Relaxed structures from a DFT study of Cd on C's site in Si2CN4 (Aea2)

They can include metastable forms and reference structures, such as a clean host or a free molecule. Learned potentials proposed many of the starting structures, and made any amorphous part.

A periodic cell (C11CdN48Si24, charge +2), relaxed in r2SCAN with forces of up to 0.21 eV/Å left:
84
Lattice="10.9346 0 0 5.4673 -6.963 -7.2743 5.4673 6.963 -7.2743" pbc="T T T"
C 16.417 -0.024 -14.297
N 11.383 -0.392 -13.731
N 13.671 -1.236 -11.925
N 19.37 -1.164 -11.932
C 13.642 -0.029 -11.927
C 19.153 0.023 -11.874
N 13.57 1.173 -11.892
N 18.955 1.21 -11.783
Si 15.836 -2.638 -9.763
Si 7.652 -4.086 -9.713
Si 13.172 -4.146 -9.717
Si 10.455 -2.848 -9.718
Si 11.441 2.778 -9.722
Si 16.964 2.914 -9.741
Si 14.15 4.098 -9.743
Si 8.758 4.23 -9.709
N 15.899 -0.979 -9.548
C 10.939 -0.033 -9.458
C 16.254 0.17 -9.493
N 10.824 -1.233 -9.424
N 11.047 1.168 -9.431
N 16.563 1.328 -9.371
N 11.666 -3.838 -8.969
N 17.161 -3.417 -8.985
N 8.959 -3.257 -8.973
N 12.975 3.123 -8.966
N 7.511 3.289 -8.961
N 10.261 3.801 -8.971
N 15.71 3.888 -8.962
N 14.396 -3.196 -8.949
Cd 15.518 -5.725 -8.014
Si 11.508 -4.181 -7.281
Si 6.006 -3.827 -7.33
Si 8.788 -2.847 -7.312
Si 14.167 -2.747 -7.283
Si 7.719 2.772 -7.333
Si 13.099 2.789 -7.283
Si 15.826 3.824 -7.282
Si 10.401 4.137 -7.289
C 8.244 -0.04 -7.154
N 8.116 1.158 -7.171
N 8.365 -1.236 -7.089
N 13.579 -1.192 -7.096
C 13.59 0.013 -7.055
N 11.132 -5.795 -7.007
N 13.592 1.215 -6.953
N 10.775 5.748 -6.976
N 5.508 5.559 -6.727
N 7.523 -3.788 -6.553
N 10.292 -3.187 -6.55
N 13.049 -3.839 -6.542
N 15.726 -2.926 -6.516
N 6.172 3.031 -6.542
N 11.606 3.151 -6.537
N 8.881 3.764 -6.549
N 14.335 3.784 -6.537
Si 7.674 -4.182 -4.876
Si 10.396 -2.788 -4.884
Si 11.455 2.84 -4.85
Si 8.728 4.142 -4.885
Si 13.159 -4.122 -4.842
Si 4.956 -2.772 -4.805
Si 6.025 2.762 -4.826
Si 14.216 4.153 -4.843
N 10.667 -1.141 -4.613
C 10.857 0.049 -4.603
C 5.512 -0.018 -4.478
N 5.616 1.182 -4.476
N 11.014 1.245 -4.505
N 5.419 -1.212 -4.386
N 6.145 -3.844 -4.137
N 11.643 -3.704 -4.126
N 8.895 -3.212 -4.125
N 3.427 -3.129 -4.106
N 7.556 3.118 -4.12
N 12.993 3.186 -4.123
N 4.824 3.799 -4.139
N 10.26 3.875 -4.137
N 8.154 -1.239 -2.305
C 8.119 -0.05 -2.278
N 2.979 -1.081 -2.182
C 2.612 0.068 -2.17
N 2.192 1.207 -2.087
N 8.204 1.171 -2.103

A periodic cell (C11CdN48Si24, charge +4), relaxed in r2SCAN with forces of up to 0.16 eV/Å left:
84
Lattice="10.9346 0 0 5.4673 -6.963 -7.2743 5.4673 6.963 -7.2743" pbc="T T T"
C 16.348 0.073 -14.272
N 11.047 -0.072 -14.224
N 19.193 -1.185 -12.014
C 19.114 0.015 -11.951
N 19.053 1.218 -11.853
C 13.669 0.025 -11.813
N 13.458 1.215 -11.845
N 13.865 -1.163 -11.739
Si 16.966 2.614 -9.751
Si 7.714 -4.102 -9.696
Si 13.07 -4.129 -9.688
Si 15.841 -2.916 -9.714
Si 10.385 -2.71 -9.692
Si 11.374 2.907 -9.695
Si 8.654 4.155 -9.699
Si 14.163 4.181 -9.688
N 16.358 -1.346 -9.39
N 10.734 -1.089 -9.428
C 16.459 -0.15 -9.411
C 10.883 0.107 -9.412
N 16.569 1.054 -9.343
N 11.037 1.304 -9.327
N 12.883 3.357 -8.953
N 15.701 3.616 -8.952
N 10.171 3.922 -8.958
N 17.069 -3.934 -8.937
N 11.581 -3.724 -8.944
N 14.348 -3.254 -8.937
N 8.859 -3.088 -8.936
N 7.468 3.144 -8.946
Si 11.43 -4.098 -7.271
Si 6.059 -3.808 -7.263
Si 14.142 -2.79 -7.293
Si 8.744 -2.741 -7.255
Si 7.707 2.806 -7.261
Si 12.989 2.829 -7.321
Si 15.707 3.434 -7.282
Si 10.332 4.247 -7.265
C 13.648 0.034 -7.177
N 13.516 1.237 -7.227
N 13.822 -1.152 -7.085
N 11.012 -5.694 -6.975
C 8.205 0.027 -6.982
N 8.164 1.23 -6.965
N 10.747 5.838 -6.963
N 8.242 -1.176 -6.921
N 5.7 -5.938 -6.812
N 7.531 -3.764 -6.5
N 12.953 -3.756 -6.525
N 10.246 -3.088 -6.512
N 15.669 -3.149 -6.509
N 6.149 3.087 -6.477
N 11.535 3.22 -6.543
N 14.283 3.707 -6.514
N 8.808 3.89 -6.521
Si 13.123 -4.151 -4.865
Si 11.437 2.83 -4.884
Si 7.634 -4.125 -4.801
Si 4.881 -2.76 -4.813
Si 10.388 -2.838 -4.837
N 11.138 1.143 -4.778
Si 8.698 4.176 -4.823
Si 14.155 4.165 -4.836
C 11 -0.034 -4.676
Si 5.957 2.828 -4.75
N 5.265 -1.151 -4.567
C 5.388 0.046 -4.556
N 5.493 1.244 -4.477
N 10.908 -1.238 -4.408
N 11.578 -3.867 -4.108
N 6.096 -3.754 -4.104
N 3.35 -3.115 -4.1
N 8.85 -3.114 -4.081
N 7.486 3.188 -4.083
N 12.943 3.171 -4.089
N 10.201 3.701 -4.094
N 4.749 3.873 -4.099
C 2.725 0.04 -2.177
N 7.903 1.135 -2.164
N 2.77 1.228 -2.175
N 2.52 -1.189 -2.1
Cd 11.23 -1.232 -2.113
C 8.351 0.035 -2.132
N 8.908 -1.081 -2.034

A periodic cell (C11CdN48Si24, charge +1, atomic moments summing to 0.6 μB), relaxed in r2SCAN with forces of up to 0.17 eV/Å left:
84
Lattice="10.9346 0 0 5.4673 -6.963 -7.2743 5.4673 6.963 -7.2743" pbc="T T T"
C 16.372 0.034 -14.288
N 19.253 -1.155 -11.889
C 19.17 0.048 -11.93
N 19.093 1.25 -11.909
N 13.798 -1.211 -11.815
C 13.616 -0.018 -11.85
N 13.425 1.174 -11.835
Si 16.951 2.643 -9.759
Si 13.099 -4.23 -9.698
Si 7.703 -4.09 -9.73
Si 15.839 -2.921 -9.714
Si 10.413 -2.758 -9.705
Si 11.393 2.883 -9.711
Si 14.212 4.075 -9.713
Si 8.658 4.162 -9.704
N 16.887 0.977 -9.588
C 16.519 -0.165 -9.507
N 16.185 -1.314 -9.368
N 10.785 -1.139 -9.407
C 10.903 0.062 -9.447
N 11.022 1.262 -9.419
N 17.092 -3.878 -8.956
N 11.602 -3.779 -8.957
N 8.882 -3.117 -8.953
N 12.893 3.276 -8.963
N 15.622 3.398 -8.978
N 10.178 3.869 -8.959
N 14.351 -3.305 -8.948
N 7.462 3.176 -8.945
Cd 17.004 5.919 -8.119
Si 11.464 -4.121 -7.276
Si 5.987 -3.96 -7.251
Si 8.738 -2.803 -7.264
Si 14.159 -2.763 -7.324
Si 7.677 2.762 -7.273
Si 13.082 2.865 -7.303
Si 15.88 3.893 -7.331
Si 10.345 4.188 -7.269
N 13.695 -1.154 -7.215
C 13.588 0.045 -7.171
N 15.676 -6.416 -7.06
N 8.219 1.186 -7.081
N 13.472 1.242 -7.085
N 11.109 -5.742 -6.974
C 8.251 -0.016 -7.036
N 10.69 5.811 -6.993
N 8.29 -1.217 -6.928
N 5.337 -5.497 -6.608
N 7.516 -3.804 -6.534
N 12.98 -3.74 -6.539
N 10.248 -3.153 -6.529
N 15.701 -2.979 -6.546
N 6.131 2.953 -6.503
N 11.577 3.212 -6.539
N 8.823 3.818 -6.528
N 14.348 3.789 -6.545
Si 13.136 -4.125 -4.877
Si 11.466 2.813 -4.873
Si 14.197 4.198 -4.875
Si 7.626 -4.154 -4.842
Si 10.394 -2.835 -4.846
Si 4.897 -2.741 -4.833
Si 5.964 2.793 -4.801
Si 8.695 4.124 -4.836
C 10.992 -0.03 -4.611
N 11.189 1.159 -4.619
N 5.283 -1.151 -4.47
N 10.819 -1.224 -4.516
C 5.393 0.047 -4.462
N 5.488 1.242 -4.361
N 11.602 -3.847 -4.13
N 6.107 -3.746 -4.118
N 8.859 -3.184 -4.123
N 3.366 -3.1 -4.11
N 7.498 3.131 -4.093
N 12.97 3.228 -4.118
N 10.215 3.723 -4.112
N 4.786 3.87 -4.12
C 2.767 0.049 -2.265
N 2.764 1.244 -2.287
C 8.301 -0.073 -2.176
N 7.905 1.066 -2.192
N 2.641 -1.168 -2.111
N 8.745 -1.206 -2.106

A periodic cell (C11CdN48Si24, charge +1, atomic moments summing to 0.6 μB), relaxed in r2SCAN with forces of up to 0.15 eV/Å left:
84
Lattice="10.9346 0 0 5.4673 -6.963 -7.2743 5.4673 6.963 -7.2743" pbc="T T T"
C 16.394 -0.024 -14.29
N 13.687 -1.213 -11.9
N 19.376 -1.16 -11.858
C 13.625 -0.01 -11.926
N 13.557 1.193 -11.888
C 19.139 0.024 -11.847
N 18.905 1.208 -11.784
Si 7.64 -4.053 -9.716
Si 13.188 -4.148 -9.706
Si 10.457 -2.871 -9.715
Si 15.83 -2.62 -9.749
Si 11.431 2.769 -9.704
Si 16.931 2.951 -9.712
Si 14.13 4.113 -9.72
Si 8.749 4.238 -9.701
N 15.896 -0.957 -9.542
C 10.945 -0.05 -9.459
C 16.25 0.191 -9.489
N 10.844 -1.252 -9.439
N 11.042 1.153 -9.415
N 16.568 1.347 -9.372
N 11.668 -3.857 -8.958
N 17.163 -3.385 -8.98
N 8.954 -3.251 -8.964
N 10.244 3.79 -8.955
N 15.681 3.911 -8.952
N 14.383 -3.167 -8.945
N 12.962 3.117 -8.949
N 7.487 3.329 -8.945
Cd 15.865 -5.945 -8.238
Si 11.487 -4.178 -7.269
Si 5.97 -3.906 -7.338
Si 8.76 -2.84 -7.304
Si 14.164 -2.777 -7.27
Si 7.686 2.786 -7.322
Si 13.101 2.796 -7.261
Si 10.383 4.132 -7.274
C 8.261 -0.02 -7.173
N 8.167 1.181 -7.213
Si 15.853 3.967 -7.245
N 8.361 -1.218 -7.09
N 6.185 6.4 -7.065
N 11.094 -5.793 -7.001
N 13.637 -1.199 -7.042
C 13.592 0.003 -7.022
N 10.765 5.746 -6.971
N 13.539 1.205 -6.934
N 5.569 5.502 -6.598
N 7.498 -3.769 -6.546
N 13.012 -3.83 -6.525
N 10.266 -3.186 -6.54
N 15.703 -2.998 -6.506
N 6.141 2.983 -6.541
N 11.589 3.148 -6.524
N 8.861 3.772 -6.537
N 14.325 3.795 -6.533
Si 7.654 -4.166 -4.874
Si 10.374 -2.778 -4.876
Si 8.709 4.161 -4.875
Si 13.13 -4.121 -4.83
Si 4.938 -2.801 -4.811
Si 6.022 2.749 -4.826
Si 11.443 2.862 -4.834
Si 14.221 4.162 -4.846
N 10.655 -1.118 -4.657
C 10.843 0.07 -4.598
C 5.526 -0.035 -4.478
N 5.386 -1.226 -4.449
N 5.688 1.157 -4.414
N 11.003 1.263 -4.446
N 6.129 -3.848 -4.115
N 11.62 -3.682 -4.106
N 8.869 -3.183 -4.115
N 3.411 -3.143 -4.093
N 7.547 3.136 -4.108
N 12.983 3.206 -4.124
N 4.802 3.748 -4.119
N 10.246 3.894 -4.128
N 8.098 -1.233 -2.259
C 8.124 -0.036 -2.258
N 3.021 -1.051 -2.212
C 2.633 0.09 -2.189
N 2.192 1.224 -2.113
N 8.273 1.181 -2.134

A periodic cell (C23CdN96Si48, charge -2), relaxed in r2SCAN with forces of up to 0.10 eV/Å left:
168
Lattice="0 -13.9259 0 0 0 -14.5487 10.9346 -6.963 -7.2743" pbc="T T T"
N 10.231 -17.126 -21.076
N 9.776 -8.604 -20.898
Si 8.882 -9.636 -19.625
Si 7.651 -18.1 -19.365
Si 10.377 -16.74 -19.4
N 10.663 -15.097 -19.147
C 8.13 -6.987 -18.958
N 8.005 -5.78 -19.042
N 8.271 -8.172 -18.808
N 7.546 -10.639 -18.723
N 8.854 -17.095 -18.647
N 10.271 -10.186 -18.641
Si 7.715 -11.029 -17.081
Si 8.713 -16.706 -16.979
Si 10.431 -9.791 -17.004
Si 4.996 -9.735 -17.047
Si 5.974 -4.107 -16.963
N 5.47 -8.117 -16.893
C 8.215 -13.878 -16.802
N 8.096 -12.68 -16.829
C 5.519 -6.92 -16.802
N 8.331 -15.081 -16.709
N 10.853 -8.166 -16.723
N 5.565 -5.72 -16.663
N 6.196 -10.715 -16.28
N 3.471 -10.012 -16.272
N 7.492 -17.674 -16.219
N 10.223 -17.088 -16.222
N 8.925 -10.122 -16.233
N 4.772 -3.119 -16.214
Si 7.657 -18.071 -14.556
Si 6.038 -11.081 -14.61
Si 8.762 -9.786 -14.569
Si 3.409 -9.525 -14.603
N 3.566 -7.833 -14.585
Si 4.95 -16.706 -14.531
Si 10.381 -16.746 -14.549
Si 0.736 -10.89 -14.468
Si 2.209 -4.048 -14.537
N 5.663 -12.714 -14.359
C 3.068 -6.749 -14.429
N 5.415 -15.108 -14.257
N 10.738 -15.114 -14.262
C 5.531 -13.909 -14.338
N 8.389 -8.16 -14.266
C 8.209 -6.969 -14.329
N 8.034 -5.776 -14.329
N 2.614 -5.651 -14.233
N 6.142 -17.728 -13.797
N 8.874 -17.115 -13.785
N 7.554 -10.767 -13.837
N 2.072 -10.062 -13.76
N 4.842 -10.125 -13.848
N 10.271 -10.14 -13.797
N 0.707 -3.76 -13.801
N 3.426 -3.073 -13.786
N 1.159 -12.284 -13.623
Cd 0 0.001 -13.448
Si 2.056 -11.249 -12.352
Si 7.667 -11.13 -12.161
Si 4.885 -9.838 -12.155
Si 8.724 -16.778 -12.104
Si 10.393 -9.789 -12.116
Si 5.995 -4.191 -12.123
Si 0.561 -4.146 -12.125
Si 3.286 -2.785 -12.09
C 8.178 -13.965 -11.896
N 8.027 -12.77 -11.917
C 0.002 -6.962 -11.905
C 5.439 -7.01 -11.892
N 0.275 -5.79 -11.871
N 5.618 -5.813 -11.876
N 8.328 -15.16 -11.816
N 2.928 -15.107 -11.764
N 5.261 -8.198 -11.846
N 10.725 -8.149 -11.843
C 2.808 -13.899 -11.685
N 2.672 -12.713 -11.538
N 7.521 -17.777 -11.371
N 10.246 -17.121 -11.358
N 6.155 -10.765 -11.432
N 0.667 -10.7 -11.367
N 3.391 -10.245 -11.45
N 8.889 -10.194 -11.377
N 2.085 -3.792 -11.372
N 4.808 -3.197 -11.366
Si 5.942 -11.15 -9.774
Si 3.223 -9.857 -9.807
Si 7.676 -18.139 -9.692
Si 4.962 -16.777 -9.688
Si 10.411 -16.767 -9.675
Si 0.508 -11.096 -9.73
Si 8.681 -9.861 -9.692
Si 2.225 -4.181 -9.704
N 5.468 -12.768 -9.625
N 2.84 -8.207 -9.552
C 5.417 -13.965 -9.528
C 0.002 -13.926 -9.481
N 0.086 -12.722 -9.452
N 8.22 -8.243 -9.488
C 2.723 -7.009 -9.526
C 8.136 -7.043 -9.473
N 5.369 -15.165 -9.384
N 10.748 -15.118 -9.421
N 2.608 -5.806 -9.435
N 8.045 -5.839 -9.409
N 7.466 -10.874 -8.997
N 2.014 -10.766 -8.959
N 4.742 -10.172 -9.006
N 6.165 -17.765 -8.939
N 8.894 -17.167 -8.95
N 10.214 -10.139 -8.932
N 0.715 -3.8 -8.947
N 3.445 -3.211 -8.944
Si 8.729 -16.837 -7.264
N 7.368 -13.053 -7.311
Si 7.528 -11.362 -7.329
Si 2.176 -11.1 -7.294
Si 4.9 -9.803 -7.335
Si 5.987 -4.178 -7.257
Si 0.557 -4.142 -7.273
Si 3.28 -2.815 -7.281
C 7.869 -14.137 -7.156
Si 10.201 -9.997 -7.193
N 2.9 -15.111 -7.053
C 2.728 -13.917 -7.053
N 5.274 -8.171 -7.086
C 5.406 -6.975 -7.064
N 8.327 -15.233 -6.96
N 2.551 -12.726 -6.991
C 0.001 -6.962 -7.02
N 0.2 -5.773 -6.985
N 5.522 -5.776 -6.983
N 6.095 -10.759 -6.574
N 3.384 -10.118 -6.562
N 7.511 -17.81 -6.512
N 8.866 -10.826 -6.484
N 0.667 -10.747 -6.523
N 2.064 -3.772 -6.51
N 4.795 -3.157 -6.523
Si 6.053 -11.045 -4.88
Si 3.27 -9.755 -4.887
Si 4.941 -16.692 -4.849
Si 0.544 -11.098 -4.842
Si 2.214 -4.107 -4.828
N 5.317 -15.07 -4.605
C 0.002 -13.925 -4.599
C 5.498 -13.873 -4.618
N 0.214 -12.738 -4.569
N 5.677 -12.685 -4.569
N 2.909 -8.115 -4.641
C 2.76 -6.921 -4.62
N 2.611 -5.725 -4.539
N 4.783 -10.117 -4.157
N 6.13 -17.685 -4.091
N 2.049 -10.692 -4.104
N 0.691 -3.766 -4.083
N 3.417 -3.107 -4.096
Si 2.256 -11.025 -2.418
Si 0.526 -4.119 -2.4
Si 3.26 -2.746 -2.417
C 2.801 -13.842 -2.199
N 2.718 -12.642 -2.215
C 0.001 -6.962 -2.171
N 2.89 -15.047 -2.133
N 0.189 -5.768 -2.146
N 0.723 -10.748 -1.658
N 2.044 -3.719 -1.675

A periodic cell (C23CdN96Si48), relaxed in r2SCAN with forces of up to 0.12 eV/Å left:
168
Lattice="0 -13.9259 0 0 0 -14.5487 10.9346 -6.963 -7.2743" pbc="T T T"
N 10.255 -17.214 -21.074
Si 7.666 -18.071 -19.405
Si 10.43 -16.772 -19.418
Si 8.706 -9.792 -19.387
N 10.865 -20.319 -19.344
N 10.768 -15.122 -19.212
C 10.931 -13.924 -19.232
N 7.986 -5.795 -19.181
N 8.237 -8.19 -19.061
C 8.084 -6.996 -19.145
N 8.915 -17.143 -18.652
N 7.511 -10.795 -18.649
N 10.214 -10.15 -18.615
Si 8.741 -16.765 -16.98
Si 7.658 -11.134 -16.968
Si 4.933 -9.786 -16.965
Si 6.002 -4.149 -16.971
Si 10.374 -9.779 -16.945
N 8.361 -15.143 -16.718
C 8.199 -13.949 -16.736
N 8.035 -12.756 -16.692
N 5.305 -8.162 -16.691
C 5.465 -6.968 -16.728
N 5.624 -5.773 -16.705
N 10.711 -8.146 -16.605
N 7.521 -17.727 -16.223
N 10.252 -17.111 -16.22
N 6.144 -10.763 -16.222
N 8.863 -10.158 -16.21
N 3.414 -10.143 -16.222
N 4.782 -3.181 -16.224
Si 0.51 -11.306 -14.583
Si 7.674 -18.074 -14.544
Si 4.933 -16.751 -14.548
Si 10.408 -16.744 -14.546
Si 5.978 -11.107 -14.543
Si 3.224 -9.799 -14.544
Si 8.713 -9.788 -14.538
Si 2.173 -4.137 -14.539
N 5.293 -15.122 -14.286
N 10.776 -15.118 -14.285
C 5.448 -13.927 -14.308
N 5.599 -12.731 -14.269
N 2.822 -8.173 -14.275
N 8.34 -8.164 -14.266
C 2.659 -6.976 -14.301
C 8.191 -6.968 -14.299
N 2.492 -5.78 -14.27
N 8.044 -5.772 -14.271
N 6.16 -17.704 -13.799
N 8.893 -17.104 -13.797
N 2.034 -10.82 -13.804
N 7.494 -10.754 -13.795
N 4.759 -10.131 -13.802
N 10.236 -10.143 -13.798
N 0.678 -3.679 -13.797
N 3.421 -3.195 -13.799
Si 8.74 -16.738 -12.121
Si 2.226 -11.092 -12.114
Si 7.657 -11.105 -12.121
Si 4.938 -9.766 -12.128
Si 10.396 -9.783 -12.123
Si 0.502 -4.115 -12.14
Si 5.998 -4.133 -12.123
Si 3.264 -2.813 -12.129
N 0.047 -0.542 -12.048
N 2.944 -15.091 -11.898
N 8.367 -15.113 -11.858
C 2.842 -13.89 -11.869
C 8.205 -13.919 -11.883
N 10.784 -8.159 -11.858
N 5.34 -8.148 -11.869
C 5.483 -6.952 -11.893
N 0.159 -5.763 -11.93
N 5.63 -5.757 -11.855
N 2.688 -12.696 -11.79
N 8.044 -12.725 -11.849
N 7.512 -17.696 -11.375
N 10.255 -17.1 -11.376
N 6.145 -10.745 -11.37
N 3.422 -10.091 -11.376
N 8.875 -10.129 -11.383
N 2.016 -3.741 -11.375
N 4.773 -3.175 -11.371
N 0.72 -10.731 -11.341
Si 7.66 -18.055 -9.7
Si 10.415 -16.753 -9.694
Si 4.927 -16.729 -9.697
Si 0.558 -11.103 -9.671
Si 6.001 -11.093 -9.691
Si 8.738 -9.784 -9.705
Si 3.274 -9.748 -9.695
Si 2.19 -4.118 -9.704
C 5.465 -13.909 -9.455
C 8.187 -6.958 -9.474
C 2.733 -6.934 -9.462
N 5.302 -15.104 -9.436
N 10.778 -15.127 -9.426
N 5.628 -12.716 -9.415
N 2.897 -8.127 -9.419
N 8.401 -8.145 -9.424
N 8 -5.768 -9.443
N 2.57 -5.74 -9.443
C -0.001 -13.923 -9.327
N 0.221 -12.736 -9.333
N 10.241 -10.143 -8.961
N 6.148 -17.693 -8.949
N 8.896 -17.116 -8.947
N 2.069 -10.724 -8.937
N 7.517 -10.733 -8.946
N 4.788 -10.117 -8.948
N 0.679 -3.772 -8.945
N 3.409 -3.154 -8.949
Si 8.761 -16.754 -7.268
Si 2.219 -11.094 -7.265
Si 7.708 -11.087 -7.269
Si 4.956 -9.774 -7.269
Si 10.425 -9.59 -7.307
Si 0.524 -4.141 -7.272
Si 5.995 -4.129 -7.274
Si 3.256 -2.808 -7.269
N 2.886 -15.11 -6.994
N 8.446 -15.108 -7.009
C 2.741 -13.914 -7.025
C 8.276 -13.912 -7.038
N 2.593 -12.718 -6.994
N 8.11 -12.715 -7.012
N 5.335 -8.15 -6.999
C -0.001 -6.961 -7.04
C 5.482 -6.954 -7.036
N 0.157 -5.766 -7.011
N 5.634 -5.758 -7.013
N 7.508 -17.686 -6.526
N 6.173 -10.752 -6.527
N 0.696 -10.743 -6.525
N 3.439 -10.129 -6.523
N 8.899 -10.068 -6.527
N 2.038 -3.778 -6.522
N 4.769 -3.177 -6.522
Si 0.539 -11.105 -4.851
Si 5.995 -11.117 -4.853
Si 4.931 -16.749 -4.846
Si 3.277 -9.778 -4.849
Si 2.192 -4.147 -4.847
N 5.297 -15.125 -4.576
C 0.004 -13.926 -4.616
C 5.446 -13.93 -4.616
N 0.159 -12.731 -4.582
N 5.592 -12.735 -4.594
N 2.891 -8.159 -4.574
C 2.731 -6.965 -4.612
N 2.572 -5.77 -4.589
N 6.157 -17.708 -4.097
N 2.059 -10.753 -4.111
N 4.788 -10.137 -4.096
N 0.675 -3.793 -4.1
N 3.417 -3.186 -4.099
Si 2.203 -11.103 -2.435
Si 0.52 -4.148 -2.418
Si 3.263 -2.833 -2.423
N 2.888 -15.127 -2.155
C 2.747 -13.93 -2.201
N 2.581 -12.736 -2.166
C 0.002 -6.97 -2.183
N 0.16 -5.775 -2.155
N 0.695 -10.761 -1.691
N 2.039 -3.787 -1.671
Cd 0.006 -0.005 -0.182

A periodic cell (C23CdN96Si48, charge +4), relaxed in r2SCAN with forces of up to 0.17 eV/Å left:
168
Lattice="0 -13.9259 0 0 0 -14.5487 10.9346 -6.963 -7.2743" pbc="T T T"
N 10.208 -17.165 -21.079
Si 7.62 -18.074 -19.378
Si 10.368 -16.752 -19.375
Si 8.747 -9.777 -19.386
N 8.475 -8.123 -19.384
N 10.753 -15.122 -19.272
C 10.924 -13.938 -19.16
C 8.202 -6.954 -19.246
N 7.965 -5.783 -19.098
N 8.858 -17.106 -18.66
N 7.5 -10.675 -18.638
N 10.261 -10.131 -18.646
Si 8.697 -16.698 -16.984
Si 7.682 -11.052 -16.962
Si 4.957 -9.71 -16.989
Si 10.416 -9.732 -16.963
Si 5.962 -4.081 -16.963
N 8.32 -15.068 -16.781
C 8.192 -13.87 -16.766
N 8.064 -12.672 -16.702
N 5.277 -8.081 -16.727
N 10.804 -8.113 -16.741
C 5.405 -6.88 -16.728
N 5.514 -5.681 -16.666
N 7.48 -17.661 -16.23
N 10.221 -17.048 -16.249
N 6.162 -10.68 -16.227
N 3.432 -10.111 -16.233
N 8.894 -10.066 -16.221
N 4.75 -3.062 -16.224
Si 7.635 -18.038 -14.561
Si 10.372 -16.699 -14.571
Si 6.031 -11.053 -14.556
Si 0.637 -10.725 -14.576
Si 3.338 -9.747 -14.557
Si 4.919 -16.659 -14.536
Si 8.748 -9.725 -14.54
Si 2.288 -4.183 -14.529
N 10.733 -15.084 -14.271
N 5.225 -15.035 -14.256
C 5.444 -13.85 -14.296
C 10.921 -13.895 -14.299
N 5.632 -12.663 -14.278
N 2.826 -8.171 -14.296
C 2.774 -6.969 -14.293
C 8.194 -6.924 -14.283
N 7.968 -5.742 -14.295
N 8.43 -8.106 -14.193
N 2.697 -5.77 -14.231
N 0.279 -13.192 -14.023
N 0.086 -0.362 -14.037
N 6.123 -17.649 -13.809
N 8.866 -17.086 -13.809
N 2.091 -10.723 -13.798
N 7.541 -10.715 -13.798
N 4.82 -10.076 -13.801
N 10.268 -10.117 -13.802
N 3.392 -3.115 -13.795
N 0.732 -3.905 -13.745
Si 8.707 -16.766 -12.134
Si 2.217 -11.067 -12.086
Si 7.665 -11.133 -12.139
Si 10.413 -9.846 -12.141
Si 4.963 -9.737 -12.118
Si 5.952 -4.118 -12.146
Si 3.257 -2.778 -12.102
Si 0.559 -4.181 -12.006
C 2.718 -13.895 -11.89
C 8.24 -13.946 -11.856
N 8.068 -12.75 -11.868
N 2.578 -12.697 -11.912
C 5.454 -6.932 -11.884
N 5.527 -5.73 -11.894
N 2.82 -15.093 -11.848
N 8.43 -15.137 -11.769
N 5.389 -8.136 -11.805
N 0.155 -5.787 -11.753
N 10.907 -8.227 -11.709
N 7.486 -17.747 -11.389
N 10.222 -17.228 -11.394
N 6.155 -10.755 -11.388
N 0.678 -10.731 -11.391
N 3.431 -10.085 -11.388
N 8.893 -10.142 -11.36
N 4.777 -3.117 -11.373
N 2.074 -3.779 -11.348
Si 7.591 -18.138 -9.732
Si 10.358 -16.899 -9.74
Si 4.942 -16.706 -9.693
Si 0.51 -11.064 -9.698
Si 5.955 -11.09 -9.719
Si 8.724 -9.834 -9.695
Si 3.256 -9.715 -9.71
Si 2.231 -4.101 -9.659
C 0.005 -13.879 -9.47
N 2.903 -8.095 -9.451
N 7.911 -5.923 -9.516
N 10.779 -15.305 -9.364
N 5.386 -15.101 -9.42
C 5.52 -13.905 -9.432
N 0.144 -12.683 -9.422
N 5.678 -12.709 -9.375
C 8.365 -7.018 -9.443
C 2.762 -6.899 -9.43
N 8.936 -8.126 -9.309
N 2.628 -5.705 -9.348
N 8.885 -17.298 -8.956
N 2.031 -10.685 -8.983
N 10.277 -10.376 -8.952
N 4.763 -10.111 -8.961
N 0.693 -3.752 -8.954
N 6.125 -17.741 -8.946
N 7.465 -10.663 -8.937
N 3.424 -3.089 -8.941
Si 8.67 -16.822 -7.312
Si 7.548 -11.174 -7.292
Si 2.198 -11.058 -7.318
Si 10.285 -10.53 -7.276
Si 4.914 -9.751 -7.284
Si 0.546 -4.135 -7.289
Si 5.941 -4.141 -7.255
Si 3.258 -2.744 -7.264
N 8.365 -15.171 -7.161
C 8.184 -13.982 -7.174
N 8.048 -12.779 -7.16
N 2.579 -12.676 -7.051
C 2.723 -13.871 -7.035
N 5.362 -8.151 -7.007
C 5.434 -6.947 -7.018
N 0.174 -5.743 -6.978
N 5.522 -5.745 -6.969
N 2.857 -15.067 -6.941
N 0.677 -10.706 -6.567
N 7.483 -17.752 -6.519
N 6.102 -10.765 -6.519
N 8.857 -10.29 -6.512
N 3.397 -10.088 -6.543
N 2.058 -3.76 -6.536
N 4.777 -3.104 -6.514
Si 0.541 -11.116 -4.928
Si 3.247 -9.763 -4.869
Si 2.234 -4.166 -4.888
Si 4.913 -16.685 -4.836
N 0.193 -12.805 -4.798
Si 5.985 -11.076 -4.827
C 0.063 -0.058 -4.707
C 2.716 -6.972 -4.598
N 2.634 -5.768 -4.572
N 5.193 -15.062 -4.469
C 5.44 -13.884 -4.545
N 5.673 -12.704 -4.545
N 2.784 -8.174 -4.543
N 6.12 -17.665 -4.092
N 2.04 -10.792 -4.121
N 4.759 -10.104 -4.105
N 0.69 -3.869 -4.106
N 3.386 -3.151 -4.096
Si 2.274 -11.092 -2.458
Si 0.621 -4.387 -2.49
Si 3.241 -2.849 -2.428
C 2.727 -13.929 -2.184
N 2.739 -12.74 -2.181
C 0.047 -7.161 -2.156
Cd 0.32 -1.31 -2.166
N 2.537 -15.16 -2.105
N 0.254 -5.97 -2.13
N 0.7 -10.892 -1.691
N 2.045 -3.857 -1.668
